Computed values

* HfNb3N4 (P-6m2): rVV10 (remark: doubtful: it includes the strain energy of another functional's geometry) E$_{form}$ -1.26 eV atom⁻¹
* Al$_{6}$P$_{3}$As$_{2}$Sb (#8): DFT-r2SCAN crystal density 3.223 g cm⁻³, average nearest-neighbour interatomic distance 2.410 Å, unit-cell parameter a 20.77 Å, b 3.999 Å, unit-cell edge length c 6.929 Å, conventional unit cell angle β 109.5 deg
* VP2 (C2/m): SevenNet-0 (machine-learned potential) mean atomic volume 13.7 Å^3/atom
* LaPrZn6Si4 (P6/mmm), -1.2% biaxial strain in the (0001) plane: DFT-PBEsol unit-cell parameter a 5.394 Å, unit-cell edge length c 8.130 Å, crystal density 6.358 g cm⁻³, average nearest-neighbour interatomic distance 2.648 Å, minimum distance from Zn to its nearest neighbors 2.550 Å, maximum distance from Zn to its first-shell neighbors 2.697 Å
* AlGaN$_{2}$ (#156), +1% biaxial strain parallel to (0001): HSE06@PBE calculated E$_{g}$^dir 3.888 eV
* TaBiSr$_{2}$O$_{6}$ (#87): CHGNet 0.3.0 (machine-learned potential) mean atomic volume 15.2 Å^3/atom
* EuGe2-type BaSi$_{2}$, -3% biaxial strain parallel to (0001): DFT-r2SCAN N(E) within ~0.2 eV of E$_{F}$ 0.254 states/eV per atom, average electron speed at the Fermi level 5.814 10⁵ m/s, strain energy 21.59 meV/atom, average in-plane stress (σ$_{xx}$ + σ$_{yy}$)/2 (tensile > 0) -4.698 GPa
* CoFeVGe (#216), under uniaxial strain of -2.25% in the [111] direction: DFT-PBEsol magnetization M 0.48 μB per atom; vs experimental value: unstrained CoFeVGe (alloy, Im-3m): saturation moment per atom 0.4481 μB (100 K, magnetization isotherm to 3 T)
* calcite CaCO3 (R-3c): MACE-MPA-0 (machine-learned potential) (remark: without LO-TO splitting) top zone-centre optical mode 1400 1/cm; vs experimental value: CaCO3 (calcite, R-3c): highest zone-centre phonon 1440 cm⁻¹ (powder, film, micro-Raman)
* SnVS$_{2}$Se$_{2}$ (#156), +1.6% (0001) biaxial strain, out-of-plane dimension fixed: PBE+D3(BJ) average nearest-neighbour interatomic distance 2.536 Å, minimum distance from Se to its nearest neighbors 2.576 Å, maximum distance from Se to its first-shell neighbors 2.666 Å
* CuSe (#186): PBE+D4 (remark: doubtful: it includes the strain energy of another functional's geometry) ΔE (vs. P63/mmc phase) 18.89 meV/atom
* Zn$_{2}$HgMgTe$_{4}$ (#115): DFT-PBE m$_{h}$* (harmonic average over directions) 0.166 m_0, G$_{Hill}$ 16.54 GPa, Young's modulus (Voigt–Reuss–Hill average) 43.38 GPa, elastic constant C$_{11}$ 64.55 GPa, elastic constant C$_{12}$ 18.59 GPa
* Pt$_{3}$Pd$_{2}$ (#166): DFT-PBE E$_{form}$ -0.03 eV atom⁻¹
* TiWO$_{4}$ (#65), under uniaxial strain of +2% in the [001] direction: PET-MAD-S 1.6 (machine-learned potential) strain energy 3.637 meV/atom, σ (uniaxial, tension positive) 5.128 GPa
* Al$_{2}$TaTi (#12): MACE-MPA-0 (machine-learned potential) G$_{Hill}$ 66.87 GPa, Young's modulus (Voigt–Reuss–Hill average) 175.1 GPa, Poisson's ratio (Hill) 0.309, aggregate compressional wave velocity V$_{P}$ 5.800 km s⁻¹, polycrystalline transverse sound velocity 3.049 km s⁻¹, Θ$_{D}$ (elastic) 400.2 K
* Sb$_{3}$GaSe$_{4}$Te$_{2}$, atomically thin sheet: DFT-PBE unit-cell parameter a 4.124 Å, b 6.673 Å, average nearest-neighbour interatomic distance 2.681 Å, out-of-plane distance between the outermost atoms 8.078 Å, minimum distance from Ga to its nearest neighbors 2.427 Å, maximum distance from Ga to its first-shell neighbors 2.550 Å
* InGa3Al2P6 (Pm): HSE06@PBE calculated energy gap 2.22 eV
* YSi (#221): DFT-PBEsol N(E) within ~0.2 eV of E$_{F}$ 1.047 states/eV per atom, average electron speed at the Fermi level 4.355 10⁵ m/s
* GaAl2BN4 (Pmm2): DFT-r2SCAN calculated E$_{g}$^dir 3.618 eV
* GaZn$_{5}$ (#187), uniaxially strained by -4.5% along [1-100], zero transverse strain: DFT-PBEsol σ (uniaxial, tension positive) -7.771 GPa
* AlInPSb (#160): DFT-PBEsol lowest q = 0 optical phonon frequency ν$_{opt}$ (minus sign if imaginary) 48.76 1/cm
* TiSiC$_{2}$ (#156): DFT-r2SCAN (remark: doubtful: it includes the strain energy of another functional's geometry) E$_{form}$ -0.26 eV atom⁻¹
* NbTaK$_{2}$O$_{6}$ (#99), +1.6% (001) biaxial strain, out-of-plane dimension fixed: HSE06@PBE calculated E$_{g}$^dir 4.148 eV
* NiMnF$_{4}$ (#65), under uniaxial strain of -2.4% in the [100] direction: DFT-r2SCAN largest local spin magnetic moment μ$_{spin}$ 4.570 μB
* Nb$_{2}$CSi (#59): LAK N(E) within ~0.2 eV of E$_{F}$ 0.489 states/eV per atom
* BiMgSbSe$_{4}$ (#12), under uniaxial strain of +1% in the [100] direction: MACE-MPA-0+D3(BJ) (machine-learned potential) strain energy 0.353 meV/atom, σ (uniaxial, tension positive) 0.431 GPa
* Pt$_{5}$Fe$_{4}$Mn (#10): DFT-PBEsol (remark: not the ground state) N(E) within ~0.2 eV of E$_{F}$ 0.767 states/eV per atom, near-E$_{F}$ spin polarization -23.10 %, largest local spin magnetic moment μ$_{spin}$ 3.414 μB
* GaInN$_{2}$ (#8), under uniaxial strain of +1.5% in the [001] direction: DFT-PBEsol mean atomic volume 13.4 Å^3/atom
* Al$_{4}$P$_{2}$AsSb (#25): SevenNet-0 (machine-learned potential) lowest q = 0 optical phonon frequency ν$_{opt}$ (minus sign if imaginary) 73.55 1/cm
* tetragonal InTlTe$_{2}$ (#140), +3% shear, axes [100] and [001]: DFT-PBEsol calculated energy gap 0.49 eV; vs experimental value: unstrained InTlTe2 (I4/mcm): band gap 0.86 eV (indirect)
* Ga$_{3}$BP$_{3}$Sb (#25): DFT-r2SCAN mean atomic volume 19.8 Å^3/atom
* RbPbI2Br (Pmmm), at 2 GPa: DFT (LDA) conduction-band effective mass 0.21 m_0